Calculated properties

compound & symmetry & functional & cell volume per atom [A^3/atom] & observed \\
\hline
WMoS8 & P1 & vdW-DF-cx & 22.8 & - \\
AlMgLaS$_{4}$ & Imma & r2SCAN & 23.1 & - \\
Pt$_{7}$Se$_{8}$ & P$\bar{3}$m1 & rev-vdW-DF2 & 20.0 & - \\
Hg$_{2}$Pt$_{5}$Ti & P4/mmm & r2SCAN & 16.4 & - \\
Sc$_{2}$Si$_{4}$O$_{11}$ & C2 & r2SCAN & 11.4 & - \\
tetragonal BiOCl & P4/nmm & r2SCAN+rVV10 & 18.6 & volume = 18.52 Å³/atom (diffraction) \\
LaO(O2) & Pmmn & r2SCAN+rVV10 & 13.5 & - \\
Nb$_{3}$TiO$_{6}$ & R$\bar{3}$ & r2SCAN+U & 13.1 & - \\
orthorhombic tin(II) sulfide & Pnma & r2SCAN & 25.5 & volume = 24.54 Å³/atom (diffraction) \\
SiC$_{3}$ & Pnnm & r2SCAN+rVV10 & 9.4 & - \\
HgAs$_{2}$ & P2$_{1}$/c & r2SCAN & 27.6 & - \\
GaInTeSe & P6$_{3}$mc & HSEsol & 29.9 & - \\
WOF$_{4}$ (tungsten oxide tetrafluoride) & I4 & r2SCAN+rVV10 & 13.2 & WOF4 (C2/m): volume = 14.86 Å³/atom (diffraction) \\
Ni$_{2}$RbP$_{2}$ & C2/m & r2SCAN & 20.0 & - \\
CrVO4 & Pmn21 & r2SCAN+U & 9.9 & CrVO4 (Cmcm): volume = 11.38 Å³/atom (diffraction) \\
BeTb$_{6}$I$_{12}$ & R$\bar{3}$ & r2SCAN & 39.3 & - \\
CuBiSe$_{2}$ & Pnma & r2SCAN & 25.1 & - \\
Ir2GaGe & Pmn21 & PBEsol & 15.4 & - \\
SnGe$_{2}$Te$_{3}$ & P3m1 & r2SCAN+rVV10 & 29.7 & - \\
Fe$_{4}$MnHf & F$\bar{4}$3m & r2SCAN & 13.4 & - \\
In3GaSe3 & Pnnm & r2SCAN & 27.8 & - \\
Sc$_{4}$P$_{3}$S & Pm$\bar{3}$m & r2SCAN & 18.5 & - \\
RuThP$_{8}$ & P$\bar{3}$1c & r2SCAN & 18.6 & - \\
Hf2TiPt3Zn3 & P63/mmc & r2SCAN & 16.0 & - \\
ZrOS & P213 & r2SCAN+rVV10 & 15.5 & volume = 15.40 Å³/atom (diffraction) \\
Zr$_{3}$Nd$_{2}$O$_{9}$ & P$\bar{1}$ & HSEsol & 12.7 & - \\
CdHg$_{4}$Sr & P$\bar{6}$ & r2SCAN & 26.4 & - \\
AuNaSb$_{2}$ & Pna2$_{1}$ & HSE06 & 26.9 & - \\
K4Na12In4GeTe12 & I23 & r2SCAN & 32.4 & - \\
ZnNbSi & Cmcm & r2SCAN & 15.4 & - \\
BeSi$_{4}$S$_{9}$ & P4$_{2}$/mnm & r2SCAN & 23.0 & - \\
LaIr2B2 & Fddd & r2SCAN & 15.3 & - \\